Measurements on CdTe (F-43m) find a shear modulus of 14.2 GPa, a Young's modulus of 35.9 GPa (ceramic, 298 K, hot pressed), a C11 of 53.5 GPa (cubic), a C12 of 36.5 GPa (zinc blende) and a C44 of 20.18 GPa (single crystal, 300 K). Calculations on zinc-blende CdTe (space group F-43m) with DFT-LDA yield a polycrystalline shear modulus in the Voigt-Reuss-Hill approximation of 15.82 GPa, a Hill Young's modulus E_H of 42.69 GPa, an elastic modulus C11 of 59.78 GPa, an elastic modulus C12 of 40.78 GPa and an elastic modulus C44 of 22.27 GPa.
Calculations on ordered Mg0.5Zn0.5O (space group P3m1, trigonal) with BLYP yield a polycrystalline shear modulus in the Voigt-Reuss-Hill approximation of 48.26 GPa, a Hill Young's modulus E_H of 127.1 GPa, an elastic modulus C11 of 187.3 GPa, an elastic modulus C12 of 90.55 GPa and an elastic modulus C13 of 76.93 GPa.
With SevenNet-l3i5 (machine-learned potential), we obtain for AuNiSn2 (space group P3m1, trigonal) a polycrystalline shear modulus in the Voigt-Reuss-Hill approximation of 21.66 GPa, a Hill Young's modulus E_H of 60.18 GPa, an elastic modulus C11 of 116.8 GPa, an elastic modulus C12 of 81.31 GPa, an elastic modulus C13 of 73.81 GPa and an elastic modulus C33 of 121.0 GPa.
With MACE-MPA-0 (machine-learned potential), we obtain for CdHgZn2S4 (space group P3m1, trigonal) a polycrystalline shear modulus in the Voigt-Reuss-Hill approximation of 21.26 GPa, a Hill Young's modulus E_H of 56.67 GPa, an elastic modulus C11 of 83.14 GPa, an elastic modulus C12 of 43.84 GPa, an elastic modulus C13 of 35.94 GPa and an elastic modulus C33 of 112.2 GPa.
With SevenNet-l3i5 (machine-learned potential), we obtain for Sc2MnFeSi2 (space group P-4m2, tetragonal) a polycrystalline shear modulus in the Voigt-Reuss-Hill approximation of 22.24 GPa, a Hill Young's modulus E_H of 62.69 GPa, an elastic modulus C11 of 117.4 GPa, an elastic modulus C12 of 106.4 GPa, an elastic modulus C13 of 114.8 GPa and an elastic modulus C33 of 160.6 GPa.
With SevenNet-0 (machine-learned potential), we obtain for ordered Sc0.5In0.5N (space group R-3m, rhombohedral) a polycrystalline shear modulus in the Voigt-Reuss-Hill approximation of 80.51 GPa, a Hill Young's modulus E_H of 208.4 GPa, an elastic modulus C11 of 298.7 GPa, an elastic modulus C12 of 124.6 GPa, an elastic modulus C13 of 99.67 GPa and an elastic modulus C33 of 277.6 GPa.
Calculations on CoCuAl (space group I4mm, tetragonal) with PET-OMat-S (machine-learned potential) yield a polycrystalline shear modulus in the Voigt-Reuss-Hill approximation of 67.47 GPa, a Hill Young's modulus E_H of 176.4 GPa, an elastic modulus C11 of 201.2 GPa, an elastic modulus C12 of 128.5 GPa, an elastic modulus C13 of 133.5 GPa and an elastic modulus C33 of 179.3 GPa.
With SevenNet-0 (machine-learned potential), we obtain for Co3Cu4Al (space group P3m1, trigonal) a polycrystalline shear modulus in the Voigt-Reuss-Hill approximation of 41.27 GPa, a Hill Young's modulus E_H of 113.7 GPa, an elastic modulus C11 of 220.7 GPa, an elastic modulus C12 of 146.1 GPa, an elastic modulus C13 of 99.84 GPa and an elastic modulus C33 of 259.6 GPa.
Calculations on RbSnF3 (space group Pm-3m) with SevenNet-l3i5 (machine-learned potential) yield a polycrystalline shear modulus in the Voigt-Reuss-Hill approximation of 16.86 GPa, a Hill Young's modulus E_H of 44.82 GPa, an elastic modulus C11 of 86.25 GPa, an elastic modulus C12 of 22.60 GPa, an elastic modulus C44 of 10.70 GPa and a Poisson's ratio (Hill) of 0.330.
With PET-OMAD-S (machine-learned potential), we obtain for KNaPdH4 (space group I-4m2, tetragonal) a polycrystalline shear modulus in the Voigt-Reuss-Hill approximation of 8.62 GPa, a Hill Young's modulus E_H of 22.37 GPa, an elastic modulus C11 of 29.98 GPa, an elastic modulus C12 of 15.25 GPa, an elastic modulus C13 of 8.44 GPa and an elastic modulus C33 of 41.68 GPa.
Calculations on Be2YNbSi2 (space group P-3m1, trigonal) with MACE-MPA-0 (machine-learned potential) yield a polycrystalline shear modulus in the Voigt-Reuss-Hill approximation of 110.3 GPa, a Hill Young's modulus E_H of 255.9 GPa, an elastic modulus C11 of 271.1 GPa, an elastic modulus C12 of 55.03 GPa, an elastic modulus C13 of 68.89 GPa and an elastic modulus C33 of 206.7 GPa.
Calculations on WMoSe2Te2 (space group P-6m2, hexagonal) with optB88-vdW yield a polycrystalline shear modulus in the Voigt-Reuss-Hill approximation of 27.37 GPa, a Hill Young's modulus E_H of 67.85 GPa, an elastic modulus C11 of 143.0 GPa, an elastic modulus C12 of 35.61 GPa, an elastic modulus C13 of 12.34 GPa and an elastic modulus C33 of 47.39 GPa.
In the lab, BN (cubic, F-43m) shows a shear modulus of 405 GPa (polycrystal, 298 K, binderless sintered, grain size 2-12 um). In the lab, BN (hexagonal, P63/mmc) shows a Young's modulus of 84 GPa (ceramic, hot-pressed, parallel direction). Calculations on r-boron nitride with GFN1-xTB (tight binding) yield a polycrystalline shear modulus in the Voigt-Reuss-Hill approximation of 78.97 GPa, a Hill Young's modulus E_H of 195.9 GPa, an elastic modulus C11 of 838.5 GPa, an elastic modulus C12 of 238.8 GPa and an elastic modulus C13 of 1.16 GPa.
Experiment gives unstrained GaAs (F-43m) a Young's modulus of 116 GPa and a transverse speed of sound of 3.35 km/s (300 K). Experiment gives unstrained GaAs (phase not stated) a shear modulus of 46.6 GPa (isotropic average). Calculations on gallium arsenide (space group Pa-3, cubic) (fixed InAs cell) with GGA-PBE yield a polycrystalline shear modulus in the Voigt-Reuss-Hill approximation of 24.53 GPa, a Hill Young's modulus E_H of 51.36 GPa, an elastic modulus C11 of 51.65 GPa, an elastic modulus C12 of 2.52 GPa, an elastic modulus C44 of 24.50 GPa and a v_t (polycrystal) of 2.340 km s⁻¹.
Calculations on Ga2Al2AsSb3 (space group P-4m2, tetragonal) with GGA-PBEsol yield a polycrystalline shear modulus in the Voigt-Reuss-Hill approximation of 31.50 GPa, a Hill Young's modulus E_H of 79.54 GPa, an elastic modulus C11 of 103.2 GPa, an elastic modulus C12 of 22.45 GPa and an elastic modulus C13 of 41.23 GPa.
With PET-OMat-S (machine-learned potential), we obtain for Ca6BiSbN2 (space group Fm-3m, cubic) a polycrystalline shear modulus in the Voigt-Reuss-Hill approximation of 47.77 GPa, a Hill Young's modulus E_H of 110.9 GPa, an elastic modulus C11 of 116.0 GPa, an elastic modulus C12 of 23.81 GPa, an elastic modulus C44 of 48.93 GPa and a Poisson's ratio (Hill) of 0.161.
Calculations on BaSrIrO4 (space group I4mm) with MACE-MPA-0 (machine-learned potential) yield a polycrystalline shear modulus in the Voigt-Reuss-Hill approximation of 46.94 GPa, a Hill Young's modulus E_H of 123.7 GPa, an elastic modulus C11 of 171.0 GPa, an elastic modulus C12 of 83.39 GPa, an elastic modulus C13 of 75.21 GPa and an elastic modulus C33 of 212.1 GPa.
Calculations on La2PN (space group P4/mmm) with GGA-PBE yield a polycrystalline shear modulus in the Voigt-Reuss-Hill approximation of 53.55 GPa, a Hill Young's modulus E_H of 131.8 GPa, an elastic modulus C11 of 152.3 GPa, an elastic modulus C12 of 53.25 GPa, an elastic modulus C13 of 38.51 GPa and an elastic modulus C33 of 166.9 GPa.
Calculations on Pb2Hg2Se3Te (space group Pm) with MACE-MPA-0 (machine-learned potential) yield a polycrystalline shear modulus in the Voigt-Reuss-Hill approximation of 9.98 GPa and a Hill Young's modulus E_H of 26.84 GPa.
With GGA-PBEsol, we obtain for magnesium germanium nitride (space group P3m1, trigonal) a polycrystalline shear modulus in the Voigt-Reuss-Hill approximation of 70.85 GPa, a Hill Young's modulus E_H of 181.9 GPa, an elastic modulus C11 of 253.9 GPa, an elastic modulus C12 of 100.1 GPa, an elastic modulus C13 of 69.94 GPa and an elastic modulus C33 of 275.0 GPa.
With GGA-PBE, we obtain for In2GaAs3 (space group P3m1, trigonal) (fixed In2GaSb3 cell) a polycrystalline shear modulus in the Voigt-Reuss-Hill approximation of 19.46 GPa, a Hill Young's modulus E_H of 40.09 GPa, an elastic modulus C11 of 40.36 GPa, an elastic modulus C12 of 2.56 GPa, an elastic modulus C13 of -0.94 GPa and an elastic modulus C33 of 45.97 GPa.
Calculations on TaNbPt6 (space group P4/mmm) with PET-OMat-S (machine-learned potential) yield a polycrystalline shear modulus in the Voigt-Reuss-Hill approximation of 73.14 GPa, a Hill Young's modulus E_H of 200.5 GPa, an elastic modulus C11 of 336.5 GPa, an elastic modulus C12 of 220.4 GPa, an elastic modulus C13 of 219.7 GPa and an elastic modulus C33 of 333.8 GPa.
Calculations on Cd3SeTe2 (space group I-4m2, tetragonal) with SevenNet-0 (machine-learned potential) yield a polycrystalline shear modulus in the Voigt-Reuss-Hill approximation of 9.96 GPa, a Hill Young's modulus E_H of 27.36 GPa, an elastic modulus C11 of 50.16 GPa, an elastic modulus C12 of 24.36 GPa, an elastic modulus C13 of 32.20 GPa and an elastic modulus C33 of 45.87 GPa.
With MACE-MPA-0 (machine-learned potential), we obtain for Pt2Pd2GeSi3 (space group Pm, monoclinic) a polycrystalline shear modulus in the Voigt-Reuss-Hill approximation of 58.00 GPa and a Hill Young's modulus E_H of 154.8 GPa.
Calculations on In2AlSb2As (space group P3m1, trigonal) with GGA-PBEsol yield a polycrystalline shear modulus in the Voigt-Reuss-Hill approximation of 23.80 GPa, a Hill Young's modulus E_H of 61.59 GPa, an elastic modulus C11 of 85.09 GPa, an elastic modulus C12 of 35.62 GPa, an elastic modulus C13 of 28.29 GPa and an elastic modulus C33 of 93.73 GPa.
With PET-OMat-S (machine-learned potential), we obtain for NiAs2O6 (space group P-31m, trigonal) a polycrystalline shear modulus in the Voigt-Reuss-Hill approximation of 77.13 GPa, a Hill Young's modulus E_H of 196.4 GPa, an elastic modulus C11 of 341.9 GPa, an elastic modulus C12 of 139.2 GPa, an elastic modulus C13 of 59.61 GPa and an elastic modulus C33 of 187.0 GPa.
Calculations on InBP2 (space group R3m) with MACE-MPA-0 (machine-learned potential) yield a polycrystalline shear modulus in the Voigt-Reuss-Hill approximation of 22.46 GPa, a Hill Young's modulus E_H of 61.00 GPa, an elastic modulus C11 of 84.29 GPa, an elastic modulus C12 of 42.11 GPa, an elastic modulus C13 of 76.18 GPa and an elastic modulus C33 of 180.0 GPa.
Calculations on LiCo6B4 (space group P-6m2, hexagonal) with MACE-MPA-0 (machine-learned potential) yield a polycrystalline shear modulus in the Voigt-Reuss-Hill approximation of 100.1 GPa, a Hill Young's modulus E_H of 260.2 GPa, an elastic modulus C11 of 367.0 GPa, an elastic modulus C12 of 163.0 GPa, an elastic modulus C13 of 162.3 GPa and an elastic modulus C33 of 263.0 GPa.
With RPBE+D3, we obtain for InB3N4 (space group P-43m) a polycrystalline shear modulus in the Voigt-Reuss-Hill approximation of 145.6 GPa, a Hill Young's modulus E_H of 368.5 GPa, an elastic modulus C11 of 438.9 GPa, an elastic modulus C12 of 173.0 GPa and an elastic modulus C44 of 154.7 GPa.
Calculations on TiTaAl6 (space group C2/m) with PET-OMat-S (machine-learned potential) yield a polycrystalline shear modulus in the Voigt-Reuss-Hill approximation of 83.35 GPa, a Hill Young's modulus E_H of 202.3 GPa, a Poisson's ratio (Hill) of 0.214, a longitudinal sound velocity v_l (polycrystalline) of 6.703 km s⁻¹, a v_t (polycrystal) of 4.044 km s⁻¹ and a Debye temperature from elastic constants of 529.3 K.
With MACE-MPA-0 (machine-learned potential), we obtain for Ba2NbTaO6 (space group P4/mmm) a polycrystalline shear modulus in the Voigt-Reuss-Hill approximation of 74.58 GPa, a Hill Young's modulus E_H of 193.7 GPa, an elastic modulus C11 of 297.3 GPa, an elastic modulus C12 of 92.29 GPa, an elastic modulus C13 of 93.12 GPa and an elastic modulus C33 of 293.2 GPa.
Calculations on Fe2Co3Ni3 (space group Pmmm, orthorhombic) with EAM (force field) yield a polycrystalline shear modulus in the Voigt-Reuss-Hill approximation of 60.42 GPa and a Hill Young's modulus E_H of 161.1 GPa.